Calculated properties

LDA run on Ga2Pd3Ni3 in #47 finished: magnetic moment = 0.1 μB per atom
r²SCAN run on FeTl2BiO6 in #1, up-up-down spin configuration finished: magnetic moment = 0.2 μB per atom
r²SCAN run on triiron boride in #121, +3% biaxial strain in (001), no Poisson relaxation finished: magnetic moment = 1.8 μB per atom
HSE run on MoNa2OCl5 in #107 finished: magnetic moment = 0.1 μB per atom
r2SCAN+rVV10 run on Fe2LaSrO5 in #123 finished: magnetic moment = 1.0 μB per atom
rSCAN run on InCoMn2 in #216, under biaxial strain of +1.2% in the (001) plane (remark: doubtful) finished: magnetic moment = 0.5 μB per atom; vs expt.: unstrained InCoMn2 (F-43m): saturation moment per atom = 0.475 μB (polycrystal, 5 K, SQUID)
WC run on titanium trichloride, two-dimensional crystal finished: magnetic moment = 0.2 μB per atom
GGA-PBEsol run on FeY2C2 in #12, under biaxial strain of -3% in the (001) plane finished: magnetic moment = 0.1 μB per atom